Q: What does DFT (PBEsol) give for Au4Pb4Bi3Sb [P-43m, No. 215]?
A: The bulk modulus is 69 GPa.

Q: What does DFT (PBEsol) give for Pb3ZnSTe2Se [Pm, No. 6]?
A: The bulk modulus is 32 GPa.

Q: What does MACE-MPA-0 (machine-learned potential) give for Y2Ag4Ga3Si [Amm2]?
A: The bulk modulus is 75 GPa.

Q: What does PET-OMAD-S (machine-learned potential) give for CdHg2ZnTe4 [R3m, No. 160]?
A: The bulk modulus is 42 GPa.

Q: What does MACE-MPA-0 (machine-learned potential) give for Hf3TiPd2 [P4mm, No. 99]?
A: The bulk modulus is 141 GPa.

Q: What does PET-OMAD-S (machine-learned potential) give for trigonal BaSi2?
A: The bulk modulus is 52 GPa.
Measurements on BaSi2 (Pnma) find a bulk modulus of 27.94 GPa (powder, high-pressure X-ray diffraction).

Q: What does DFT (PBEsol) give for LiZn2GaS4 [I-42m, No. 121]?
A: The bulk modulus is 62 GPa.

Q: What does DFT (PBEsol) give for double perovskite Sr2AlTaO6 [Fm-3m, No. 225] (at p = 5 GPa)?
A: The bulk modulus is 205 GPa.

Task: estimate the CHGNet 0.3.0 (machine-learned potential) result for FeAlO4 [P21/c, No. 14] (remark: not the ground state).
Answer: bulk modulus 133 GPa

Q: What does DFT (PBEsol) give for Al6MoWCo4 [I4/mmm, No. 139]?
A: The bulk modulus is 186 GPa.

Q: What does MACE-MPA-0+D3(BJ) (machine-learned potential) give for Sc4GeO8 [C2/m, No. 12]?
A: The bulk modulus is 118 GPa.

Task: estimate the DFT (PBEsol) result for Cu2SnSiAs4 [I-42m, No. 121].
Answer: bulk modulus 76 GPa

Q: What does DFT (PBEsol) give for LiGaF4 [Cmmm, No. 65]?
A: The bulk modulus is 59 GPa.

Q: What does DFT (PBEsol) give for MgAg2PbS4 [P-42m]?
A: The bulk modulus is 58 GPa.

Q: What does DFT (PBEsol) give for L12 ZrPt3 [Pm-3m, No. 221]?
A: The bulk modulus is 253 GPa.

Task: estimate the DFT (PBEsol) result for Na3TlI4 [Cmmm, No. 65].
Answer: bulk modulus 17 GPa

Q: What does PET-MAD-S 1.6+D3(BJ) (machine-learned potential) give for BiSb3P4S4 [P1, No. 1]?
A: The bulk modulus is 19 GPa.

Task: estimate the DFT (PBEsol) result for TaAl [P63/mmc, No. 194].
Answer: bulk modulus 165 GPa

Q: What does r2SCAN meta-GGA give for Na2In2SeTe3 [C2, No. 5]?
A: The bulk modulus is 22 GPa.

Task: estimate the MACE-MPA-0 (machine-learned potential) result for SrPdRuGe2 [I-4m2, No. 119].
Answer: bulk modulus 73 GPa

Task: estimate the PET-OMat-S (machine-learned potential) result for HfPdPb [F-43m, No. 216].
Answer: bulk modulus 107 GPa

Task: estimate the PET-OMat-S (machine-learned potential) result for Ta6CN5 [P-6m2, No. 187].
Answer: bulk modulus 331 GPa

Task: estimate the MACE-MPA-0 (machine-learned potential) result for Ti8Mo2NiPt [I4/mmm, No. 139] (remark: doubtful: the cell is unstable against strain in DFT).
Answer: bulk modulus 146 GPa

Q: What does MACE-MPA-0 (machine-learned potential) give for RbCaSbI6 [P312, No. 149]?
A: The bulk modulus is 8 GPa.

Task: estimate the DFT (PBEsol) result for TiVW [P3m1, No. 156].
Answer: bulk modulus 202 GPa

Task: estimate the r2SCAN meta-GGA result for MgRuGa [I4mm].
Answer: bulk modulus 99 GPa

Q: What does DFT-LDA give for Sc3ZnS [Pm-3m, No. 221]?
A: The bulk modulus is 86 GPa.

Q: What does DFT (PBEsol) give for half-Heusler MgCuSb [F-43m]?
A: The bulk modulus is 75 GPa.

Q: What does DFT (PBEsol) give for PdAl2 [Fm-3m, No. 225]?
A: The bulk modulus is 120 GPa.

Q: What does PET-MAD-S 1.6 (machine-learned potential) give for In5AlAs3Sb3 [P3m1, No. 156]?
A: The bulk modulus is 50 GPa.

Task: estimate the r2SCAN+D3(BJ) result for LaY5Cl6 [Cm, No. 8].
Answer: bulk modulus 24 GPa

Task: estimate the PET-MAD-S 1.6 (machine-learned potential) result for Ga3Al3Sb5As [P3m1].
Answer: bulk modulus 54 GPa